First-principles data

[r²SCAN] NbCoB3 (Cmcm): G-modulus = 210 GPa, Young's modulus E = 512 GPa
[r2SCAN+rVV10] orthorhombic lanthanum gallium oxide: ΔHf = -3.04 eV atom⁻¹
[r²SCAN] C40 vanadium disilicide (P6422, hexagonal) (remark: the magnetic order is undecided): total magnetic moment per atom = 0.06 μB per atom
[a fit to the RPA's screening (on r2SCAN's bands)] cadmium zinc telluride CdZn2Te3 (Imm2, orthorhombic): screening parameter = 1.16 Å⁻¹
[HSE] gallium(III) iodate (Ga(IO3)3) (P63, hexagonal): minimum vertical separation between the two lowest conduction bands near the CBM (HSE06, up to 5 eV) = 0.13 eV
[r²SCAN] Co-Au-Ga compound Co11AuGa24 (I4/mmm, tetragonal) (remark: the magnetic order is undecided): total magnetic moment per atom = 0.01 μB per atom
[r²SCAN] iron platinum nitride FePt7N16 (R-3, rhombohedral): volume = 9.2 A^3/atom
[RPBE] nickel digermanide (NiGe2) (Cmce, orthorhombic), (112) face, no spin: specific surface energy = 0.64 J m⁻²
[the study of adsorption in HSE06 (starting from r2SCAN's structures)] Pt3In2 (P63/mmc), (0001) surface: hybrid-DFT (HSE06) adsorption energy for *H = -0.69 eV, energy of adsorption of CO from the Heyd–Scuseria–Ernzerhof (HSE06) functional = -1.123 eV, ΔE_ads(H) − ΔE_ads(CO) (HSE06) = 0.44 eV
[G0W0 from r2SCAN] silver tantalum oxide Ag2Ta4O11 (R-3c, rhombohedral), start: r²SCAN: smallest direct energy gap from single-shot GW with r²SCAN orbitals and eigenvalues = 4.37 eV, difference between the direct and fundamental band gaps (G0W0 from r2SCAN) = 0.07 eV [experiment: band gap = 3.9 eV (powder)]
[the study of adsorption in HSE06 (starting from r2SCAN's structures)] ordered Hf0.75Zr0.25N(100) surface (Pm-3m, cubic) (remark: on one of two sides that nearly tie): hybrid-DFT (HSE06) adsorption energy for *H = -0.58 eV
[r2SCAN+rVV10] Sb3AsTe3 (R3m): compression modulus = 40 GPa
[r²SCAN] uranium vanadium carbide UVC2 (Pnma, orthorhombic), (212) face: WF = 2.86 eV
[r²SCAN] Ti3AuO (Pm-3m), (100) surface: DFT-r2SCAN adsorption energy of atomic fluorine = -2.679 eV
[r2SCAN+rVV10] wurtzite CdTe (P63mc), neutral Cd vacancy: net moment change per monovacancy (ΔM_vac) = 0.00 μB
[r²SCAN] orthorhombic copper(II) sulphide (Cmcm, orthorhombic): volume = 16.8 A^3/atom [experiment: volume = 16.71 Å³/atom (8 K, diffraction)]
[r²SCAN] lanthanum gold zinc phosphide LaAuZnP2 (Cm, monoclinic): volume = 20.7 A^3/atom
[HSE] barium zinc oxide Ba2ZnO3 (C2/c, monoclinic): theoretical Eg = 4.41 eV
[r²SCAN] CaAsI (P21/m), (001) surface: specific surface energy = 0.03 J m⁻²
[r2SCAN+rVV10] La-Ir compound La7Ir5 (C2/m, monoclinic): G-modulus = 22 GPa, Young's modulus E = 60 GPa
[r²SCAN] CsNdCuTe3 (Cmcm) (remark: 4f moments left out): total magnetic moment per atom = 0.00 μB per atom
[r²SCAN] zirconium orthogermanate (ZrGeO4) (P-421m, tetragonal): mass density = 5.69 g/cm3, energy above the convex hull of competing phases = 142 meV atom⁻¹, atomisation energy per atom = 6.12 eV atom⁻¹
[r2SCAN+U] VSbO5 (Pnma, orthorhombic): mass density = 3.75 g/cm3, energy above the convex hull of competing phases = 26 meV atom⁻¹
[r²SCAN] η-Mo3Mn3C(111) surface: H2 adsorption energy ΔE_ads in the molecular state from r2SCAN = -0.40 eV
[QSGW with the vertex] InSbTe3 (R3m, rhombohedral): quasiparticle band gap from QSGW including vertex corrections = 0.00 eV
[r²SCAN] ScPuO4 (R-3m): volume = 11.6 A^3/atom
[DD-r2SCANH] ErAsO4 (I41/amd, tetragonal) (remark: 4f levels left out): theoretical Eg = 7.70 eV
[r²SCAN] Y-Al compound Y3Al4 (Immm, orthorhombic): volume = 23.1 A^3/atom
[RPBE] CoCdIn2 (P42/mnm), (111) surface, no spin: specific surface energy = 0.63 J m⁻²
[RPBE] maslovite (BiPtTe), (110) face: specific surface energy = 0.39 J m⁻²
[r2SCAN+rVV10] MgHg2Te3 (Cc): ΔHf = -0.44 eV atom⁻¹
[r²SCAN] Tb-Y-Ni compound TbY2Ni (Pnma, orthorhombic), (031) face: specific surface energy = 1.08 J m⁻²